Calculated properties

Calculations on Au₃Ta in #59 with PBEsol yield a volume of 17 Å^3/atom. With LDA (VWN), we obtain for MnMo₂ in #139 (lattice parameters set to Nb₂Mn values) an average DOS within approximately ±0.2 eV of the Fermi level of 1.341 states/eV per atom, an average Fermi velocity of 2.655 10⁵ m/s, a spin polarization around the Fermi energy of 50.25 % and a maximum atom-resolved spin moment of 2.185 Bohr magnetons. Calculations on SrAs₄O₆Br₂ in #139 with BEEF-vdW yield an average DOS within approximately ±0.4 eV of the Fermi level of 0.125 states/eV per atom. Calculations on Mg₂BeSeTe₂ in #44 with HSEsol yield a photon energy at which the absorption coefficient reaches 10 μm⁻¹ of 4.234 eV, a reflectivity at 589 nm of 18.00 %, a refractive index at 589 nm of 2.474, an optical constant k at λ = 589 nm of 0.000, a refractive index at 193 nm of 2.176 and an optical constant k at λ = 193 nm of 2.419. Calculations on GaCe in #63 (under biaxial strain of +1% in the (001) plane) with rMS-RPBEl yield an average DOS within approximately ±0.2 eV of the Fermi level of 1.898 states/eV per atom, an average Fermi velocity of 1.040 10⁵ m/s, a spin polarization around the Fermi energy of 71.12 % and a maximum atom-resolved spin moment of 0.817 Bohr magnetons. With LAK, we obtain for RbCrTeO6 in P312 (at 5 GPa) an electron effective mass m* of 3.71 m_e. With r2SCAN, we obtain for Sn₃In₂Pd₃ in #166 (under 10 GPa) a volume of 19 Å^3/atom. With MGGAC, we obtain for Al₄CO₄ (aluminum tetraoxycarbide) in #36 ([010]–[100] shear strain: +4.5%) an electron effective mass m* of 0.41 m_e. Calculations on Fe4Ir2GaGe in P-4m2 with PET-OMat-S (machine-learned potential) yield an enthalpy of formation of -0.2 eV atom⁻¹. Calculations on Bi2Se3O10 in C2/c with r2SCAN yield a volume of 15 Å^3/atom. Experiment gives it a volume of 14.59 Å³/atom (173 K, diffraction). With PBEsol, we obtain for CuLiRbAs in #11 (under biaxial strain of +1% in the (001) plane) a harmonic average of the effective mass of holes over crystal directions of 0.275 m_e, a strain energy per atom of 0.723 meV atom⁻¹ and an average in-plane stress (σxx + σyy)/2 (tensile > 0) of 0.473 GPa. With PET-OMat-S (machine-learned potential), we obtain for SrB₆ (strontium hexaboride) in #221 (uniaxial strain ε = -1.5% along [110]) a strain energy per atom of 1.683 meV atom⁻¹ and a σ (uniaxial, tension positive) of -3.412 GPa. Calculations on ZrMoSe4 in Cm with r2SCAN+D3(BJ) yield a volume of 22 Å^3/atom. Calculations on RuFe3Ga4 in P4/mmm with PET-OMat-S (machine-learned potential) yield a volume of 13 Å^3/atom. Calculations on Ni₃ScZr₂ in #71 with r2SCAN yield a crystal density of 6.870 g/cm3, a mean nearest-neighbour (NN) spacing of 2.626 angstrom, a length of lattice vector a of 3.314 angstrom, a lattice parameter b of 4.127 angstrom, a cell length c of 14.26 angstrom and a mean first-shell distance ⟨R⟩ for the Ni site of 2.851 angstrom. With TPSS, we obtain for RuWO4 in I41md (remark: doubtful: the gap is so narrow that the bands may be crossed or inverted) a calculated minimum vertical band gap of 0.578 eV.